Simulation summary

According to LDA, the gold aluminum selenide AuAlSe2 (space group I-42d, no. 122) has a mean atomic volume of 23 Å³ per atom. According to r²SCAN, CuInTe2 (space group I-42d) has a formation enthalpy of -0.4 eV/atom. In experiments on CuInTe2 (I-42d), the formation enthalpy is -107.1 kJ/mol. At the LDA level, AgAlTiSe4 (space group I-4) shows a mean atomic volume of 24 Å³ per atom. According to r²SCAN, the lead tin sulfide PbSn2S3 (space group P-3m1, no. 164) (uniaxially strained by -2.25% along [1-100]) has a mean atomic volume of 25 Å³ per atom. At the AM05 level, intermetallic Ca2LaAg2Al7 (space group R-3m, no. 166) shows a DOS near E_F (about ±0.4 eV) of 0.413 states/eV per atom. According to r²SCAN, intermetallic HfAuZn4 (space group P6/mmm, no. 191) (uniaxially strained by -2.4% along [0001]) has a mean lateral strain ε_lat of 0.628 %. According to HSE, intermetallic CaCo2Ga2 (space group I4/mmm, no. 139) has a mean atomic volume of 17 Å³ per atom. According to rev-vdW-DF2, epsilon-MoO3 (uniaxially strained by -3% along [100]) has a mean atomic volume of 13 Å³ per atom. In experiments on unstrained MoO3 (Pnma), the volume is 12.69 Å³/atom (diffraction). According to r²SCAN, the copper indium germanide Cu9In2Ge (space group I4/mmm, no. 139) (I4/mmm-type order, 67% pairs of dissimilar atoms) has a density of 9.062 g cm⁻³, a mean NN distance of 2.624 Å, a length of lattice vector a of 5.337 Å and a unit-cell parameter c of 22.49 Å. At the r²SCAN level, intermetallic V2MoAl (space group P42/mmc, no. 131) (uniaxially strained by -1% along [110]) shows a DOS near E_F (about ±0.2 eV) of 1.331 states/eV per atom. At the BEEF-vdW level, ilmenite-type CaSnO3 (+1.5% shear, axes [1-100] and [11-20]) shows a strong-absorption onset (α = 10 μm⁻¹) of 4.211 eV, a reflectance R at λ = 589 nm of 11.27 %, a real refractive index (589 nm) of 2.011, an Im(ñ) at 589 nm of 0.000, a real refractive index (193 nm) of 2.276 and an Im(ñ) at 193 nm of 0.476. At the r²SCAN level, Hf2ZrNi4Si4 (space group Immm) (+2% uniaxial strain along [001], other dimensions held) shows a DOS near E_F (about ±0.4 eV) of 0.362 states/eV per atom, a strain-induced change in total energy of 6.332 meV atom⁻¹ and a longitudinal stress in uniaxial tension (+) or compression (−) of 6.836 GPa. At the MACE-MPA-0+D3(BJ) (machine-learned potential) level, CO2 (space group P42/mnm) (remark: doubtful: it relaxed to a cell whose proportions differ from the given one's by over 8%) shows a mean atomic volume of 17 Å³ per atom. As measured, CO2 (Pa-3) has a volume of 14.82 Å³/atom (150 K, diffraction). At the r²SCAN level, HfNi4S4 (space group I-42m) (-0.5% biaxial strain in the (110) plane) shows a DOS near E_F (about ±0.2 eV) of 0.830 states/eV per atom, a strain-induced change in total energy of 0.333 meV atom⁻¹ and a ⟨σ_∥⟩ (tension positive) of -0.666 GPa. According to PET-OMat-S (machine-learned potential), intermetallic Ce2PdIn8 (space group P4/mmm, no. 123) has a mean atomic volume of 25 Å³ per atom. According to v2-sregTM, intermetallic Co7Al (space group Fm-3m, no. 225) (biaxially strained by +1.6% in the (001) plane) has a DOS near E_F (about ±0.2 eV) of 0.698 states/eV per atom, an electron spin polarization in an energy window around E_F of -43.68 % and a maximum spin magnetic moment on a single atom of 1.679 Bohr magnetons. According to GGA-PBEsol, the thallium ruthenium oxide Tl4RuO4 (space group C2/m, no. 12) has a formation enthalpy of -0.6 eV/atom. At the HSE06+D3 level, C4H4N8O2 (space group P21/c, no. 14) (under uniaxial strain of +2.4% in the [001] direction, other dimensions fixed) shows a mean NN distance of 1.167 Å, a shortest bond length from N to its first coordination sphere of 1.020 Å and a maximum first-shell bond length around nitrogen of 1.408 Å. At the r²SCAN level, intermetallic Ir4HgAl3 (space group P4/mmm, no. 123) shows a DOS near E_F (about ±0.2 eV) of 0.212 states/eV per atom. According to PBEsol+D3(BJ), Xe (space group P63/mmc, no. 194) (pressurized to 6 GPa) (remark: doubtful) has an electron effective mass of 0.47 m_e. According to GW (G₀W₀@r²SCAN), C6H3Cl2NO2 (space group P21/m, no. 11) (pressurized to 6 GPa) has a theoretical E_gap of 4.1 eV. At the GGA-PBEsol level, Hf4Mn2Fe3Co3 (space group P-1) shows a mean atomic volume of 13 Å³ per atom. At the DD-r²SCANH level, ilmenite-type MgGeO3 (space group R-3) (+0.5% uniaxial strain along [0001]) shows a theoretical E_gap of 7.5 eV. In the lab, unstrained MgGeO3 (Pbca) shows an optical gap of 5.68 eV (polycrystal, 295 K, diffuse reflectance). At the PET-OMAD-S (machine-learned potential) level, the tungsten arsenide WAs2 (space group C2/m, no. 12) (+2.4% (001) biaxial strain, out-of-plane dimension fixed) shows a strain-induced change in total energy of 18.38 meV atom⁻¹ and a ⟨σ_∥⟩ (tension positive) of 6.836 GPa.